First-principles data

| Formula | Space group | System | Method | Remark | Result | measured |
|---|---|---|---|---|---|---|
| Mn1 Rh4 Sb3 Sr2 | P-4m2, tetragonal | Bi atom occupying a Sb lattice site (Bi_Sb) (4-fold site), 6.67% Bi | r2SCAN | not the ground state | lattice constant a 4.388 Å; c lattice constant 11.09 Å; average bond length at the dopant site (4 nearest neighbors) 2.705 Å; lattice volume change on a per-atom basis 0.437 % | - |
| NiAs-type TiSe | - | Te atom occupying a Se lattice site (Te_Se), 1 in 18 | r2SCAN | - | lattice constant a 3.449 Å; c lattice constant 6.761 Å; average bond length at the dopant site (6 nearest neighbors) 2.755 Å; lattice volume change on a per-atom basis 1.506 % | - |
| 1T-SnSe2 | P-3m1, trigonal | Lu atom occupying a Sn lattice site (Lu_Sn), 1 in 9 | r²SCAN+D3(BJ) | - | lattice constant a 3.861 Å; c lattice constant 6.056 Å; average bond length at the dopant site (6 nearest neighbors) 2.785 Å; lattice volume change on a per-atom basis -0.889 % | - |
| Pd4Ni2Ge2Si | Amm2 | - | r2SCAN | - | lattice constant a 3.516 Å; b-axis lattice constant 10.87 Å; c lattice constant 6.417 Å | - |
| Cd2 Mg1 Se4 Zn1 | P-42m, tetragonal | - | r2SCAN | - | lattice constant a 5.967 Å; c lattice constant 5.970 Å | - |
| F4 K2 Pd1 | P4/mmm, tetragonal | Cl atom occupying a F lattice site (Cl_F), 1 in 16 | HSE06 | - | lattice constant a 6.235 Å; c lattice constant 3.563 Å; ⟨d_NN⟩ at the dopant site 2.269 Å; lattice volume change on a per-atom basis 3.447 % | - |
| Cu1 Ge4 La2 Mn3 | P-4m2, tetragonal | - | r2SCAN | - | lattice constant a 4.229 Å; c lattice constant 10.91 Å | - |
| Zr2MnCu | P4/mmm | - | PBEsol | - | lattice constant a 3.180 Å; c lattice constant 6.400 Å | - |
| Ba2Pt6GeAs | R-3m | - | r2SCAN | - | lattice constant a 6.713 Å; c lattice constant 16.71 Å; density ρ 12.17 g/cm3; ⟨d_NN⟩ 2.624 Å; shortest interatomic contact 2.449 Å | - |
| Fe4 Ni1 Pt1 | P2/m, monoclinic | - | PBEsol | - | lattice constant a 3.546 Å; b-axis lattice constant 3.573 Å; c lattice constant 5.889 Å; density ρ 11.13 g/cm3; ⟨d_NN⟩ 2.517 Å; mean interatomic distance between nickel and its 12 nearest neighbouring atoms 2.564 Å | - |
| open-framework Si (Si24) | Cmcm, orthorhombic | substitutional S (S_Si) (site 1 of 3), 1 in 60 | r2SCAN | - | lattice constant a 3.853 Å; b-axis lattice constant 10.71 Å; c lattice constant 12.63 Å; average bond length at the dopant site (4 nearest neighbors) 2.454 Å; lattice volume change on a per-atom basis 0.059 % | - |
| YBiO3 | R3c | Si substituting for Bi, 1 in 6 | HSE06 | - | lattice constant a 6.135 Å; c lattice constant 15.87 Å; average bond length at the dopant site (6 nearest neighbors) 2.427 Å; lattice volume change on a per-atom basis 7.302 % | - |
| Dy1 O4 V1 | I41/amd, tetragonal | - | PBEsol | - | lattice constant a 7.121 Å; c lattice constant 6.229 Å; density ρ 5.835 g/cm3; ⟨d_NN⟩ 1.806 Å; shortest interatomic contact 1.708 Å | a = 7.143, c = 6.313 Å (diffraction) |
| Ga3 In2 N6 Sc1 | P3m1, trigonal | - | r2SCAN | - | lattice constant a 3.359 Å; c lattice constant 16.30 Å | - |
| Ge1 O8 Si1 Sn2 | Imm2, orthorhombic | - | HSE06 | - | lattice constant a 6.417 Å; b-axis lattice constant 6.449 Å; c lattice constant 5.956 Å; density ρ 6.280 g/cm3; ⟨d_NN⟩ 1.850 Å; shortest interatomic contact 1.754 Å | - |
| P3 Pr1 Zn3 | P63/mmc, hexagonal | Ga atom occupying a Zn lattice site (Ga_Zn) (3-fold site), 1 in 18 | PBEsol | - | lattice constant a 3.979 Å; c lattice constant 19.56 Å; average bond length at the dopant site (3 nearest neighbors) 2.299 Å; lattice volume change on a per-atom basis 0.223 % | - |
| B2 Mn3 | P4/mbm, tetragonal | - | PBEsol | - | lattice constant a 5.395 Å; c lattice constant 2.907 Å; density ρ 7.317 g/cm3; ⟨d_NN⟩ 2.021 Å; shortest interatomic contact 1.821 Å | - |
| Mn1 O4 Rb1 | Pnma, orthorhombic | - | HSE06 | - | lattice constant a 9.610 Å; b-axis lattice constant 5.905 Å; c lattice constant 7.756 Å; density ρ 3.085 g/cm3; ⟨d_NN⟩ 1.819 Å; shortest interatomic contact 1.575 Å | a = 9.541, b = 5.739, c = 7.636 Å (diffraction, on the paper's own axes), density = 3.23 g/cm³ (298 K) |
| Be1 Ge1 N2 | Pna21, orthorhombic | - | HSE06 | - | lattice constant a 5.137 Å; b-axis lattice constant 5.893 Å; c lattice constant 4.823 Å; density ρ 4.989 g/cm3; ⟨d_NN⟩ 1.778 Å; shortest interatomic contact 1.755 Å | - |
| Ge11 Si1 | Pm, monoclinic | As atom occupying a Si lattice site (As_Si), 1 in 4 | r2SCAN | - | lattice constant a 6.965 Å; b-axis lattice constant 4.009 Å; c lattice constant 9.824 Å; average bond length at the dopant site (4 nearest neighbors) 2.514 Å; lattice volume change on a per-atom basis 1.393 % | - |
| Ge1 Se1 Zn1 | P3m1, trigonal | - | PBEsol | - | lattice constant a 3.668 Å; c lattice constant 4.888 Å; density ρ 6.326 g/cm3; ⟨d_NN⟩ 2.625 Å; mean interatomic distance between selenium and its 6 nearest neighbouring atoms 2.678 Å | - |
| Ge4 Hf1 Ni6 | P-6m2, hexagonal | Cu atom occupying a Ni lattice site (Cu_Ni) (11-fold site), 1 in 18 | r2SCAN | - | lattice constant a 6.742 Å; c lattice constant 3.630 Å; average bond length at the dopant site (11 nearest neighbors) 2.601 Å; lattice volume change on a per-atom basis 0.529 % | - |
| Pt2Sn3 | P63/mmc | Re substituting for Sn (6-fold site), 16.7% Re | PBEsol | - | lattice constant a 4.333 Å; c lattice constant 12.58 Å; average bond length at the dopant site (6 nearest neighbors) 2.818 Å; lattice volume change on a per-atom basis -4.204 % | - |
| La2Pd3IrSn4 | C222 | Ni substituting for Pd (4-fold site), 1 in 9 | r2SCAN | - | lattice constant a 6.423 Å; b-axis lattice constant 6.438 Å; c lattice constant 10.82 Å; average bond length at the dopant site (4 nearest neighbors) 2.540 Å; lattice volume change on a per-atom basis -0.768 % | - |
| Cd2 S1 Se2 Zn1 | Pm, monoclinic | I atom occupying a Se lattice site (I_Se) (site 3 of 4), 1 in 8 | r2SCAN | - | lattice constant a 7.368 Å; b-axis lattice constant 4.162 Å; c lattice constant 10.29 Å; average bond length at the dopant site (4 nearest neighbors) 2.961 Å; lattice volume change on a per-atom basis 3.548 % | - |
| F6 Pd1 Tl2 | Fm-3m, cubic | - | HSE06 | - | lattice constant a 8.793 Å; density ρ 6.148 g/cm3; ⟨d_NN⟩ 2.174 Å; shortest interatomic contact 1.903 Å | - |
| Ag1 Cu1 Ni1 Sn1 | Ama2, orthorhombic | - | r2SCAN | - | lattice constant a 4.355 Å; b-axis lattice constant 8.904 Å; c lattice constant 6.211 Å | - |
| B2 Rh5 Sc2 Ti1 | P4/mbm, tetragonal | Se atom occupying a B lattice site (Se_B), 1 in 8 | r2SCAN | - | lattice constant a 9.256 Å; c lattice constant 3.208 Å; average bond length at the dopant site (6 nearest neighbors) 2.434 Å; lattice volume change on a per-atom basis 2.641 % | - |
| HgInAsSe | R3m | Cd substituting for In, 1 in 7 | r2SCAN | - | lattice constant a 4.323 Å; c lattice constant 21.45 Å; average bond length at the dopant site (4 nearest neighbors) 2.632 Å; lattice volume change on a per-atom basis -0.234 % | - |
| Ba1 Ca1 Zn1 | P21/m, monoclinic | - | r2SCAN | - | lattice constant a 4.499 Å; b-axis lattice constant 4.491 Å; c lattice constant 11.85 Å; density ρ 3.431 g/cm3; ⟨d_NN⟩ 3.067 Å; mean interatomic distance between zinc and its 2 nearest neighbouring atoms 2.606 Å | - |
| CrIr2 | P-62m | - | r2SCAN | - | lattice constant a 7.161 Å; c lattice constant 2.697 Å | - |
| famatinite-type Cu3SbSe4 | - | Bi atom occupying a Cu lattice site (Bi_Cu) (site 2 of 2), 1 in 24 | r2SCAN | - | lattice constant a 5.716 Å; c lattice constant 11.37 Å; average bond length at the dopant site (4 nearest neighbors) 2.831 Å; lattice volume change on a per-atom basis 2.545 % | - |